crystal	space group	system	functional	result	measured
Li2SiS3	Cmc21	-	diffusion Monte Carlo on cohesion (with LDA's fixed nodes)	DMC cohesive energy 4.01 eV/atom	-
CsPbI₃	#63	-	r2SCAN+rVV10	V/N 44.9 Å³ per atom	CsPbI3 (Pnma): volume = 47.46 Å³/atom (295 K, diffraction)
Li₆BeSi₂	#156	-	GGA-PBE	V/N 13.3 Å³ per atom	-
Zr2Pt2GaSb	I-42d	no spin	r2SCAN+D3	E_f -1.13 eV/atom	-
Fe₅Sn	#216	transition: Curie	PBE linear response	Curie-Weiss temperature from linear response 1248 K; spin-wave bandwidth (linear response) 438 meV	-
vacancy-ordered double perovskite Rb2HfCl6	Fm-3m	-	r2SCAN+rVV10	V/N 28.0 Å³ per atom	-
NaPt4Si4	I422	-	r²SCAN	theoretical energy band gap 0.00 eV	-
ThCoNi4	Cmmm	-	r²SCAN	net magnetization 0.42 μ_B/atom	-